DFT results

[hybrid DFT (HSE06)] B₂O₃ (boron oxide) (I2₁3): theoretical minimum direct energy gap = 8.53 eV
[hybrid DFT (HSE06)] K₂V₃O₈ (P2₁2₁2): theoretical energy band gap = 2.91 eV [observed: K2V3O8 (P4bm): optical gap = 0.5 eV (in the basal plane, ab-plane reflectance with Kramers-Kronig analysis)]
[DFT (r2SCAN)] Sm2SbSi6N11 (P4bm): formation energy = -1.20 eV atom⁻¹
[DFT (r2SCAN)] LaPd2Cd3 (P6/mmm), (21-31) surface: E_vac − EF = 3.69 eV
[DFT (r2SCAN)] Zr₅N₆ (C2/m): shear modulus μ = 147 GPa, Young's modulus (Y) = 360 GPa
[DFT (r2SCAN)] orthorhombic Cu₈GeS₆: cell volume per atom = 16.3 Å^3/atom [observed: volume = 16.15 Å³/atom (293 K, diffraction)]
[r²SCAN+rVV10] Y₅Ru₂Bi (I4/mcm): K0 = 64 GPa
[DFT (r2SCAN)] MgAl₃As₃Te (Pmn2₁): net spin moment = 0.00 Bohr magnetons per atom
[DFT-PBEsol] Ca₂Th₄P₅ (P3̄m1): net spin moment = 0.00 Bohr magnetons per atom
[self-consistent phonons (a learned potential corrected by r²SCAN, on DFT's structure as the potential relaxed it when warm)] BaAl4SnTe8 (C2), temperature: 300: SCPH lowest static phonon frequency of the superlattice at 300 K with an interatomic potential corrected to the r2SCAN level = -7 cm^-1, lowest static phonon frequency among unit-cell-doubling modes at 300 K from SCPH using an r²SCAN-corrected interatomic potential = -7 cm^-1, lowest static optical phonon frequency at Γ (SCPH, r²SCAN-corrected potential, 300 K) = 30 cm^-1, SCPH static frequency of the lowest Γ-point optical mode (if polar) at 300 K with an r2SCAN-corrected MLIP = 30 cm^-1, σ^A (300 K, SCPH, r²SCAN-corrected MLIP, incl. zero-point motion) = 0.26, SCPH atomic volume at 300 K using an r2SCAN-corrected potential = 35.16 Å^3/atom
[DFT (r2SCAN)] RaTiO₃ (P4mm): theoretical minimum direct energy gap = 2.79 eV
[PBEsol, with the gap widened to HSE06's] CaSnTe₂ (P4/nmm), carriers: holes: electronic dielectric constant with a scissor shift to the HSE06 band gap = 18.9, static dielectric constant ε0 with a scissor correction to the HSE06 gap = 229.6
[r²SCAN+U] Cs₃NiO₃ (P2₁/c) (remark: the magnetic order is undecided): net spin moment = 0.00 Bohr magnetons per atom
[DFT (r2SCAN)] Sc₂VMoC₄ (P6̄m2): cell volume per atom = 10.9 Å^3/atom
[DFT (r2SCAN)] SrCaTi2Pd4Sb4 (I-4), (103) surface: γ_surf = 1.01 J/m²
[DFT (r2SCAN)] LiHf₃N₄ (Pm3̄m): K0 = 256 GPa